First-principles data

According to DFT-LDA, the (110) surface of ZrTaN2 [P4/mmm] has an E_surf of 1.63 J/m².

According to RPBE, In5Bi2Te [I4/mcm] (remark: on (110)) has a potential of zero charge (RPBE) of -0.90 V and a double-layer capacitance (RPBE) of 19.3 μF/cm².

At the G0W0 with the Bethe-Salpeter equation (from r2SCAN) level, Mo2SeS3 [P3m1] (remark: estimated for the indirect exciton, with the direct one at 1.47 eV) shows a computed optical bandgap at the G0W0/BSE level of 1.03 eV. Experimentally, Mo2SeS3 (alloy, P63/mmc) has an optical gap of 1.79 eV (1 layer, photoluminescence).

At the DFT (r2SCAN) level, Sc3VN4 [Cmmm] shows a net magnetization of 0.00 μB per atom.

According to DFT (r2SCAN), InGa3O6 [Cm] has a self-trapping energy EST of a hole of 0.67 eV and a hole polaron level depth (ε_pol − E_VBM) of 1.74 eV.

At the r2SCAN+rVV10 level, Lu2GeO5 [C2/c] shows a computed energy gap of 4.26 eV.

According to DFT-LDA, the InHf4N3 (10-11) surface [P63/mmc] has an E_surf of 2.21 J/m².

At the DFT (r2SCAN) level, Pt17Zn4Sb2S [P4mm] (ISPIN = 1) shows a computed energy gap of 0.00 eV.

According to DFT (r2SCAN), Gd4Zr3O12 [P-1] has an enthalpy of formation of -3.77 eV/atom.

According to RPBE, the (0001) surface of Ni3In2Se2 [R-3m] (remark: on (0001), next to Ni) has a RPBE transition-state energy for H2 dissociation of 0.74 eV and a RPBE energy of H2 fragments coadsorbed on neighboring sites of 0.30 eV.

According to r2SCAN+rVV10, inverse spinel MgIn2O4 [Imma] has an enthalpy of formation of -2.20 eV/atom.

At the hybrid DFT (HSE06) level, berlinite (AlPO4) [P3121] shows a computed energy gap of 7.81 eV. In the lab, AlPO4 (phase not stated) shows an optical gap of 8.1 eV.

According to the study of a defect (r2SCAN, against HSE06's band edges, with one trapped carrier's self-interaction removed), a substitutional In impurity at the Mg site (In_Mg) in MgZn3S4 [P-43m] has a defect formation energy at mid-gap under the most favorable growth conditions of -0.13 eV.

According to DFT (r2SCAN), Y8As4S3 [C2/m] has an enthalpy of formation of -1.89 eV/atom.

According to RPBE, the hexagonal Mn3Sn (10-10) surface (remark: on the first side of (10−10), next to Mn) has a RPBE energy barrier for N2 dissociation from the molecularly adsorbed state of 1.26 eV, a dissociative adsorption barrier of gas-phase N2 (RPBE) of 0.88 eV and a RPBE transition-state energy for N2 dissociation of 0.881 eV.

According to r2SCAN+rVV10, Cu8Hg3IrSi4Te8Se8 [C2] has a B0 of 66 GPa.

According to DFT (r2SCAN), Gd3NbO7 [Cmcm] has an average volume per atom of 13.7 Å³/atom.

At the DFT (r2SCAN) level, Sr4SnO6 [R-3c] shows a particle elongation (Gibbs–Wulff construction) of 1.46, a Wulff shape flatness of 1, a largest {hkl} Wulff area fraction of 45 %, a Wulff-averaged surface energy of 1.00 J/m², an energy of formation for a particle 5 nanometres in size of -2.620 eV/atom and an equilibrium morphology sphericity of 0.93.

According to DFT (r2SCAN), Ba2La2Se5 [Cmce] has a crystallographic density Dx of 5.69 g/cm^3, a ΔE vs. competing phases of 14 meV/atom and a crystal binding energy relative to isolated atoms of 5.10 eV/atom.

According to DFT (PBEsol), Sc4V23FeGe24 [C2] has a crystallographic density Dx of 6.88 g/cm^3, a ΔE vs. competing phases of 7 meV/atom and a density of states at the Fermi level of 0.31 per eV per atom.

At the DFT (PBEsol) level, the UNbC2 (10-14) surface [R-3m] shows a workfunction of 3.05 eV.

According to DFT (r2SCAN), the (131) surface of Mn3Al2Ge [Cmmm] (remark: on (131), C next to Al and Mn, H to Mn) has a DFT-r2SCAN energy of side-by-side CH4 dissociation products of 0.16 eV.

At the r2SCAN+rVV10 level, CaPr2Te4 [I-42d] (remark: 4f levels left out) shows a computed energy gap of 1.39 eV.

According to r2SCAN+rVV10, Tl2HgSiSe4 [I-42m] has a crystallographic density Dx of 7.39 g/cm^3, a ΔE vs. competing phases of -1 meV/atom and a crystal binding energy relative to isolated atoms of 3.11 eV/atom. In experiments on it, the density is 7.39 g/cm³ (tetragonal, X-ray density).